DFT results

| Formula | Symmetry | Functional | Remark | Result | experimental value |
|---|---|---|---|---|---|
| rhombohedral Pr2Fe17N3 | R-3m, rhombohedral | r2SCAN meta-GGA | - | Vzz at the N nucleus -2.42 ×10²¹ V/m²; nitrogen electric field gradient (EFG) asymmetry parameter 0.01; absolute value of eQV_zz/h at the nitrogen nucleus 1.20 MHz; highest pure quadrupole resonance frequency of nitrogen 0.901 MHz | - |
| La4YC10 | Fmmm | r2SCAN meta-GGA | - | unscreened free-carrier plasma energy ħω_p 5.56 eV; lowest principal unscreened plasma frequency 4.81 eV; energy of the lowest plasmon mode 2.81 eV; width Δ(ħω) of the transparency band above the plasmon 0.16 eV; plasmonic quality factor −ε1/ε2 at 633 nm 5.8; solar-weighted absorptance of an optically thick sample 25 % | - |
| monoclinic Ca2Pd2Zn3 | C2/m, monoclinic | r2SCAN meta-GGA | - | worst-axis ρ0λ 17.8 ×10⁻¹⁶ Ω m² | - |
| monoclinic KPbMnBr5 | C2/c, monoclinic | r2SCAN+U+rVV10 | - | separation of the two highest valence bands in the VBM spin channel 0.20 eV | - |
| tetragonal Ta2Nb2Rh | I4/mmm, tetragonal | r2SCAN meta-GGA | - | closest Ta–Rh contact distance 2.78 Å; closest Nb–Nb contact distance 2.81 Å | - |
| orthorhombic Zr2RhIr | Cmcm, orthorhombic | r2SCAN meta-GGA | - | Vzz at the Rh nucleus -7.94 ×10²¹ V/m²; rhodium electric field gradient (EFG) asymmetry parameter 0.74 | - |
| orthorhombic WB2 | Pmmn, orthorhombic | r2SCAN meta-GGA | - | modulus of elasticity in shear 253 GPa; elastic modulus (E) 600 GPa; Poisson ratio (ν) 0.19; D_calc 11.9 g/cm3; bulk modulus B 318 GPa; universal elastic anisotropy (AU) 0.44 | WB2 (P63/mmc): bulk modulus = 349 GPa (powder, ultrasonic); WB2 (phase not stated): density = 13 g/cm³ |
| monoclinic Ag3Au4Al2 | C2/m, monoclinic | r2SCAN meta-GGA | - | Vzz at the Al nucleus 1.32 ×10²¹ V/m²; aluminum electric field gradient (EFG) asymmetry parameter 0.10; absolute value of eQV_zz/h at the aluminum nucleus 4.67 MHz; highest pure quadrupole resonance frequency of aluminum 1.40 MHz | - |
| tetragonal Y2RhAl8 | P4/mmm, tetragonal | r2SCAN meta-GGA | - | yttrium 4d density of states at the Fermi energy per eV per yttrium atom 0.43; rhodium 4d density of states at the Fermi energy per eV per rhodium atom 0.28; aluminum 3p density of states at the Fermi energy per eV per aluminum atom 0.21 | - |
| Ba3MnSn2O9 | P-3m1 | r2SCAN+U shifted to the HSE06 gap | - | RI at 589 nm (polarization ⊥ c) 2.39; refractive index along the c axis at 589 nm 2.37 | - |
| CsLaBeSe3 | Cmcm | r2SCAN+rVV10 | - | me* along a 0.41 m_0; electron mass parallel to the b-axis 1.2 m_0; electron effective mass along the c axis 1.3 m_0 | - |
| double perovskite Sr2NiReO6 | - | r2SCAN+U | - | E_f -2.4 eV/atom | - |
| triclinic C11H16ClN3O6S2 | P-1, triclinic | r2SCAN+rVV10 | - | energy separation between the two highest valence bands 0.05 eV | - |
| monoclinic NiSeO3 | C2/m, monoclinic | r2SCAN+U+rVV10 shifted to the HSE06 gap | - | long-wavelength limit of the optical refractive index n∞ 1.94; optical dielectric constant 3.78; index of refraction at 589 nm 1.99; long-wavelength refractive-index anisotropy 0.218; optical birefringence at 589 nm 0.235; Abbe value 30 | - |
| hexagonal BaIrO3 | P6_3/mmc, hexagonal | r2SCAN meta-GGA | elastically unstable | D_calc 8.58 g/cm3 | BaIrO3 (9R, C2/m): density = 8.84 g/cm³ (crystallographic density) |
| monoclinic Rb4RuO5 | C2, monoclinic | r2SCAN meta-GGA | - | paramagnetic Curie–Weiss temperature -13 K | - |